First-principles data

Calculations on CaV2(AsO4)2F2 (space group C2) with r2SCAN+U yield a computed minimum direct band gap of 1.73 eV and a computed SOC-corrected band gap of 1.71 eV.
Calculations on monoclinic gallium(III) selenide with DFT-HSE06 yield a computed minimum direct band gap of 2.11 eV. Experiment gives it a band gap of 2.28 eV (optical absorption edge).
Calculations on Li2MgH4 (space group Cmmm) with DFT-HSE06 yield a computed minimum direct band gap of 5.06 eV.
Calculations on ScAlCO (space group P63mc) with DFT-HSE06 yield a computed minimum direct band gap of 3.45 eV.
With DFT-HSE06, we obtain for K5AgO2S (space group P4/mmm) a computed minimum direct band gap of 2.98 eV.
Calculations on Li5InS4 (space group P21/m) with r2SCANh yield a computed minimum direct band gap of 3.67 eV, a calculated density of 2.59 g cm⁻³ and an energy relative to competing phases of 44 meV atom⁻¹.
Calculations on Y2RuO6 (space group P21/c) with DFT-HSE06 yield a computed minimum direct band gap of 1.35 eV and a computed SOC-corrected band gap of 1.25 eV.
With r2SCANh, we obtain for AlTi2O5 (space group Cmc21) a computed minimum direct band gap of 1.13 eV, a calculated density of 3.89 g cm⁻³ and an energy relative to competing phases of 28 meV atom⁻¹.
Calculations on Ba2BiInS5 (space group Cmc21) with DFT-HSE06 yield a computed minimum direct band gap of 2.81 eV, a calculated density of 5.06 g cm⁻³ and an energy relative to competing phases of -13 meV atom⁻¹. In experiments on Ba2BiInS5 (Cmc21), the density is 5.118 g/cm³ (single crystal, 293 K, X-ray density, single-crystal X-ray diffraction).
Calculations on otavite (CdCO3) (space group R-3c) with DFT-HSE06 yield a computed minimum direct band gap of 5.62 eV.
Calculations on Sr2FeUO6 (space group P21/c) with r2SCAN+U yield a computed minimum direct band gap of 0.64 eV.
Calculations on chalcopyrite AgAlS2 (space group I-42d) with DFT-HSE06 yield a computed minimum direct band gap of 3.17 eV. In experiments on it, the band gap is 3.13 eV (single crystal, room-temperature gap).
With r2SCAN+rVV10, we obtain for RbLaSi(CN2)4 (space group I-4) a computed minimum direct band gap of 4.83 eV.
Calculations on Ba2ScUO6 (space group Fm-3m) with DFT-HSE06 yield a computed minimum direct band gap of 4.03 eV.
With DFT-HSE06, we obtain for Ag3Te2 (space group C2/m) a computed minimum direct band gap of 0.53 eV.
Calculations on La3ErO6 (space group R-3) with DFT-HSE06 (remark: 4f levels left out) yield a computed minimum direct band gap of 5.40 eV and a computed SOC-corrected band gap of 5.37 eV.
With HSEsol, we obtain for CsPrHgSe3 (space group Cmcm) (remark: 4f levels left out) a computed minimum direct band gap of 2.19 eV and a computed SOC-corrected band gap of 2.08 eV.
Calculations on YPtF7 (space group P21/c) with r2SCAN0 yield a computed minimum direct band gap of 6.00 eV, a calculated density of 5.57 g cm⁻³ and an energy relative to competing phases of -73 meV atom⁻¹.
Calculations on low-temperature Ru2Ge3 with DFT-HSE06 yield a computed minimum direct band gap of 0.86 eV, a calculated density of 9.34 g cm⁻³ and an energy relative to competing phases of -89 meV atom⁻¹. In experiments on it, the band gap is 0.52 eV (orthorhombic, resistivity vs temperature) and the density is 9.23 g/cm³ (orthorhombic Ru2Ge3 type, X-ray density).
Calculations on La4Bi2O9 (space group P1) with DFT-HSE06 yield a computed minimum direct band gap of 3.86 eV, a calculated density of 6.22 g cm⁻³ and an energy relative to competing phases of 86 meV atom⁻¹.
Calculations on CuGaSnS4 (space group I-4) with DFT-HSE06 yield a computed minimum direct band gap of 2.12 eV.
With DFT-HSE06, we obtain for CsNa2P (space group Pmmn) a computed minimum direct band gap of 1.01 eV, a computed SOC-corrected band gap of 0.93 eV, a calculated density of 2.73 g cm⁻³ and an energy relative to competing phases of 14 meV atom⁻¹.
With r2SCAN0, we obtain for Y3Cu3Sb4 (space group I-43d) a computed minimum direct band gap of 1.32 eV, a computed SOC-corrected band gap of 1.13 eV, a calculated density of 7.19 g cm⁻³ and an energy relative to competing phases of -15 meV atom⁻¹.
Calculations on Ga2TeSe2 (space group I41md) with DFT-HSE06 yield a computed minimum direct band gap of 2.56 eV and a computed SOC-corrected band gap of 2.20 eV.
With DFT-HSE06, we obtain for GeNb2O6 (space group C2/c) a computed minimum direct band gap of 2.95 eV, a calculated density of 5.18 g cm⁻³ and an energy relative to competing phases of 38 meV atom⁻¹.
With DFT-HSE06, we obtain for Sc4In2O9 (space group P-3c1) a computed minimum direct band gap of 5.52 eV and a computed SOC-corrected band gap of 5.36 eV.
With DFT-HSE06, we obtain for cubic boron arsenide a computed minimum direct band gap of 4.11 eV. Experimentally, it has a smallest direct gap of 4.12 eV (298 K, ellipsometry).
With HSE06+D3, we obtain for (CH3NH3)2HgCl4 (space group Cmce) a computed minimum direct band gap of 3.36 eV, a calculated density of 2.47 g cm⁻³ and an energy relative to competing phases of 51 meV atom⁻¹.
With DFT-HSE06, we obtain for Li2ZrTeO6 (space group R3) a computed minimum direct band gap of 5.34 eV, a computed SOC-corrected band gap of 4.99 eV, a calculated density of 5.12 g cm⁻³ and an energy relative to competing phases of 1 meV atom⁻¹. As measured, it has a band gap of 4.08 eV.
Calculations on Ca4As2O9 (space group P-3c1) with DFT-HSE06 yield a computed minimum direct band gap of 5.19 eV.
With DFT-HSE06, we obtain for Cu2ZnSiTe2Se2 (space group C2) a computed minimum direct band gap of 1.36 eV and a computed SOC-corrected band gap of 1.21 eV.
Calculations on strontium zinc oxide (space group Pnma) with DFT-HSE06 yield a computed minimum direct band gap of 3.85 eV. When SrZnO2 (Pnma) is measured, the band gap is 3.95 eV (nanostructure, optical absorption edge).